DFT results

When Bi₂GeO₅ (#36) (-2.4% uniaxial strain along [010]) is calculated with MACE-MPA-0 (machine-learned potential), the V/N is 15.1 Å³ per atom. In the lab, unstrained Bi2GeO5 (Cmc21) shows a volume of 14.46 Å³/atom (diffraction).
We ran PBEsol on V₃Ta₃N₁₀ (#38) (-0.5% biaxial strain in the (001) plane) and found that its V/N is 11.5 Å³ per atom.
We ran HSE06+D3(BJ) on C₆H₆N₂O₂Te (#2) (-2% biaxial strain in the (001) plane) and found that its effective mass of electrons is 2.41 m_e.
We ran PET-OMat-S (machine-learned potential) on FeCoAs (#129) and found that its elastic stiffness coefficient c44 is 12.71 GPa, its Poisson's ratio (Hill) is 0.371, its polycrystalline longitudinal sound velocity is 4.658 km s⁻¹, its S-wave velocity of the polycrystalline material is 2.112 km s⁻¹ and its elastic-constant Debye temperature TD is 302.9 K.
When ZrTa2Fe3 (P4/mmm) (spins alternating (100) planes) is calculated with HSE06, the calculated band gap is 0.00 eV.
When Ag₅Lu (#12) is calculated with HISS+SOC, the near-Fermi-level density of states (DOS, window half-width ≈ 0.2 eV) is 0.328 states/eV per atom.
We ran PBEsol on TiMoZrHfO₈ (#16) (+1.6% uniaxial strain along [010]) and found that its net magnetization is 0.17 μ_B/atom.
We ran r2SCAN on TeSeO₄ (#46) (-1.5% biaxial strain in the (100) plane) and found that its effective mass of electrons is 0.49 m_e.